Simulation summary

(10$\bar{1}$0)-oriented cobalt digermanide surface (P$\bar{3}$m1, no. 164), 10.5 Å thick by MACE-MPA-0 (machine-learned potential) → specific surface energy 0.36 J m-2
chalcopyrite CdGeP2 (I-42d), (110) surface, 6.1 Å film by HSE06@PBE → calculated direct band gap 1.271 eV; vs expt.: bulk CdGeP2 (I-42d): band gap 1.72 eV
Pb3Sn2SeTe4 (I4mm), (100) surface, 4.5 Å film by DFT (r2SCAN) → calculated VBM–CBM gap 1.17 eV
(10$\bar{1}$0)-oriented Al$_{2}$Cu surface (P$\bar{3}$m1, no. 164), 12.3 Å thick by DFT (PBEsol) → specific surface energy 1.25 J m-2
Cs3NbO8 (I-42m), neutral Cs vacancy (12-fold site), 48-atom cell by hybrid DFT (HSE06) → calculated largest energy gap near the Fermi level 4.096 eV, calculated E$_{gap}$ (HOMO-LUMO) 0.000 eV, net magnetic moment of the simulation cell (spin only) 1 μB, maximum atom-resolved spin moment 0.096 μB
(001)-oriented CoPRe surface (Pnma, no. 62), 10.1 Å thick by DFT (PBE) → workfunction 4.52 eV
Na3LiS4 (P-6m2), (11-20) surface, 10.8 Å film by DFT (PBEsol) → conduction band minimum below the vacuum level 3.12 eV
Bi2Sb6SeS11 (Pm) by MACE-MPA-0 (machine-learned potential) (remark: doubtful: it includes the strain energy of another functional's geometry) → ΔE$_{f}$ -0.24 eV atom⁻¹
(110)-oriented tetragonal silver thiogallate surface, 6.1 Å thick by HSE06+D3(BJ)-ATM → calculated VBM–CBM gap 2.95 eV; vs expt.: bulk AgGaS2 (chalcopyrite, I-42d): band gap 2.69 eV (300 K, direct)
(110)-oriented MnPtSb surface (F$\bar{4}$3m, no. 216), 4.4 Å thick by DFT (PBE) → net magnetic moment μ 1.38 Bohr magnetons per atom
(110)-oriented B1 quicklime surface, 3.4 Å thick by DFT (PBE) → ionization potential (IP) 3.84 eV
(010)-oriented AlAs$_{2}$Ga$_{2}$P surface (Imm2, no. 44), 11.9 Å thick by DFT (PBEsol) → ionization potential (IP) 5.16 eV